La₄Ti₃O₁₂ (R3̄), (112̄0) biaxial strain, ε = +1.2% / r2SCAN+rVV10+SOC / ΔE vs. the undeformed cell 3.270 meV atom⁻¹ / mean in-plane stress σ_∥ (positive = tensile) 3.503 GPa
AuGaSe₂ (C2), same cell size and shape as AuInSe₂ / evGW0@PBEsol / computed band gap 1.08 eV
Na₂HPS₄ (Cm) / SevenNet-l3i5 (machine-learned potential) (remark: doubtful: it relaxed to a cell whose proportions differ from the given one's by over 8%) / θ_D^el 174.8 K
BeMg₄Se₃Te₂ (Imm2) / r²SCAN / theoretical density 3.681 g/cm^3 / average nearest-neighbor distance ⟨d_NN⟩ 2.565 angstrom / lattice parameter a 4.193 angstrom / cell length b 4.228 angstrom / lattice constant c 30.45 angstrom / mean distance between the magnesium site and the 4 closest atoms 2.643 angstrom
Li₃RhO₄ (Cmmm), (010) biaxial strain, ε = -2% / PET-OMat-S (machine-learned potential) / maximum phonon frequency at Γ (simulation cell) 627.4 cm⁻¹ / ΔE vs. the undeformed cell 3.418 meV atom⁻¹ / mean in-plane stress σ_∥ (positive = tensile) -3.180 GPa
HfRu2B2 (I4/mmm) / BEEF-vdW (remark: without LO-TO splitting) / highest phonon wavenumber at q = 0 (without LO–TO splitting) 565 cm⁻¹
ordered MgS₀.₅Te₀.₅ (R3m) / GGA-PBEsol / ε(0) 7.8
ZrAgAl (P6̄m2), uniaxially strained by -0.75% along [0001] / BLYP / average DOS within approximately ±0.2 eV of the Fermi level 0.743 states/eV per atom / average electron speed at the Fermi level 3.328 10⁵ m/s / ΔE vs. the undeformed cell 0.205 meV atom⁻¹ / uniaxial stress (tension positive) -0.538 GPa
CoNiCu (P3m1) / GGA-PBEsol / volume 10.7 Å³/atom
Rh₂CuSi (Fm3̄m) / DFT-LDA / ΔE_f -0.58 eV/atom
MgTi₂Sn (P4/mmm) / r²SCAN / θ_D^el 412.7 K
MgPtIn (I4mm) / r2SCAN+rVV10 / average DOS within approximately ±0.2 eV of the Fermi level 0.276 states/eV per atom / average electron speed at the Fermi level 9.254 10⁵ m/s
ordered In₀.₅Ga₀.₂₅Al₀.₂₅P (P4̄m2) / HSE / computed direct gap E_g,dir 2.191 eV
TiPdGe (F4̄3m) / PET-OMat-S (machine-learned potential) / Hill shear modulus 55.47 GPa / Hill-averaged Young's modulus 146.3 GPa / stiffness matrix element C11 181.3 GPa / stiffness matrix element C12 111.7 GPa / stiffness matrix element C44 75.84 GPa / VRH Poisson's ratio 0.319
CrN (P6̄2m) / r2SCAN-L / volume 9.0 Å³/atom [experimental value: CrN (Fm-3m): volume = 8.92 Å³/atom (diffraction)]
SrCa₂S₃ (P3̄m1) / GGA-PBEsol / ΔE_f -2.21 eV/atom